crystal, space group, case, theory, remark, result, experimental value
Pb3SnSe4, P4/mmm, -, DFT (PBE), -, lattice constant a 4.363 Å; lattice parameter c 12.39 Å; crystallographic density Dx 7.436 g cm⁻³; average distance from each atom to its closest neighbor 3.071 Å; min. Sn–1NN distance 3.047 Å; largest Sn–ligand distance in the first coordination shell 3.085 Å, -
W5Mo2, Fmmm, -, revPBE, -, calculated bandgap 0.0 eV, -
Sr2CrZn4Ge, Cmcm, -, DFT (PBE), -, maximum spin magnetic moment on a single atom 3.630 μB, -
AlCo2Ni, P21/m, -, PET-OMat-S (machine-learned potential), -, incompressibility 160 GPa, -
Li4In2GaAs, R-3m, uniaxial strain ∥ [11-20]: +1.6%, DFT (PBEsol), -, average transverse strain -0.497 %, -
SnSiGe2, R3m, -2.4% uniaxial strain along [0001], DFT (PBEsol), -, average transverse strain 0.477 %, -
Al2Cu, P-3m1, uniaxial strain ∥ [1-100]: +1%, PET-MAD-S 1.6 (machine-learned potential), -, mean atomic volume 14 Å^3/atom, unstrained Al2Cu (I4/mcm): volume = 14.96 Å³/atom (diffraction)
CsCl-type MgLa, -, -, DFT (PBEsol), -, mean atomic volume 30 Å^3/atom, volume = 31.17 Å³/atom (diffraction)
SrFe2ZrO6, P4/mmm, external pressure of 4 GPa, DFT (PBEsol), -, calculated bandgap 0.0 eV, -
TiWTe8, P422, -, DFT (PBEsol), -, calculated bandgap 0.0 eV, -
B2 MnZn, Pm-3m, ε_biax = +0.8% in the (001) plane, RPBE, -, mean atomic volume 14 Å^3/atom, unstrained MnZn (Pm-3m): volume = 14.47 Å³/atom (diffraction)
Ni2Ge, P63/mmc, constrained to the Ni2Si lattice, DFT-LDA, -, total magnetic moment per atom 0.0 μB per atom, -
MnHg, P4/mmm, constrained to the PdHg lattice, DFT (PBEsol), -, total magnetic moment per atom 1.8 μB per atom, -
MnFePd6, P4/mmm, constrained to the MnFeNi6 lattice, RPBE, -, density of states within about 0.2 eV of the Fermi energy 0.592 states/eV per atom; spin polarization ratio near the Fermi energy -4.30 %; maximum spin magnetic moment on a single atom 3.450 μB, -
Ba2SnTiO6, Fm-3m, -, DFT (PBE), -, mean atomic volume 14 Å^3/atom, -
Sr2MnPtO6, P4/mmm, -, PW91, doubtful, maximum spin magnetic moment on a single atom 3.001 μB, -
wurtzite AlSb, P63mc, -, HSE06 hybrid DFT, -, calculated min. direct gap 1.685 eV, "AlSb (zincblende, F-43m): smallest direct gap = 2.22 eV (298 K, electroreflectance)"
Pb2ZrTiO6, P4mm, -, SevenNet-l3i5 (machine-learned potential), -, mean atomic volume 14 Å^3/atom, -
Pt2PdNiSi4, Pm, ε_biax = +2% in the (001) plane, PET-OMat-S (machine-learned potential), -, energy difference ΔE with respect to the unstrained lattice 8.193 meV per atom; mean biaxial stress (tension positive) 4.458 GPa, -
TaNb4N5, R-3m, external pressure of 12 GPa, DFT (PBEsol), -, lattice constant a 3.064 Å; lattice parameter c 37.47 Å; crystallographic density Dx 10.18 g cm⁻³; average distance from each atom to its closest neighbor 2.159 Å; min. Ta–1NN distance 2.149 Å; largest Ta–ligand distance in the first coordination shell 2.149 Å, -
PbSiC2, P63mc, -, revPBE+D3, -, mean atomic volume 14 Å^3/atom, -
Ge3N4, I-43d, -, SevenNet-l3i5+D3(BJ) (machine-learned potential), -, total energy with respect to the P63/m structure 34.82 meV per atom, -
zinc-blende AlP, F-43m, +1.6% biaxial strain in the (110) plane, DFT (PBE), -, frequency of the lowest Γ-point optical mode (negative values denote imaginary frequencies) 409.6 cm-1; mean electronic dielectric constant ε∞ 8.209; static refractive index n(0) averaged over directions 2.865, "unstrained AlP (F-43m): electronic permittivity = 7.54; unstrained AlP (zincblende, F-43m): refractive index = 3 (300 K)"
HfTiO4, Pc, +3.6% uniaxial strain along [010], DFT (PBE), -, lattice constant a 4.959 Å; cell length b 5.164 Å; lattice parameter c 5.282 Å; crystallographic density Dx 7.212 g cm⁻³; average distance from each atom to its closest neighbor 1.937 Å; min. O–1NN distance 1.852 Å, unstrained HfTiO4 (Pbcn): density = 7.21 g/cm³
klockmannite CuSe, P63/mmc, "+2.4% uniaxial strain along [0001], other dimensions held", optB88-vdW, -, calculated bandgap 0.0 eV, -
cubic CsPbBr3, -, ε_biax = -2% in the (111) plane, DFT (PBE), -, mean atomic volume 43 Å^3/atom, unstrained CsPbBr3 (Pm-3m): volume = 40.45 Å³/atom (diffraction)
W2MoGeSi5, Cm, -, LAK, -, ΔHf -0.2 eV per atom, -
Sn2S2SeTe, P3m1, "ε_biax = +2% in the (0001) plane, all other strains zero", PBE+D3(BJ), -, average distance from each atom to its closest neighbor 2.725 Å; min. S–1NN distance 2.643 Å; largest S–ligand distance in the first coordination shell 2.651 Å, -
MgPdMnO4, Imma, -, r2SCAN meta-GGA, -, maximum spin magnetic moment on a single atom 4.320 μB, -
CdHgZnSe3, P3m1, -, mBJ, -, effective mass of electrons 0.12 m0, -
SnSiO4, Pc, -, DFT (PBEsol), doubtful: it includes the strain energy of another functional's geometry, ΔHf -2.1 eV per atom, -
InVO4, I41/a, constrained to the YVO4 lattice, DFT (PBEsol), -, effective mass of electrons 1.05 m0, -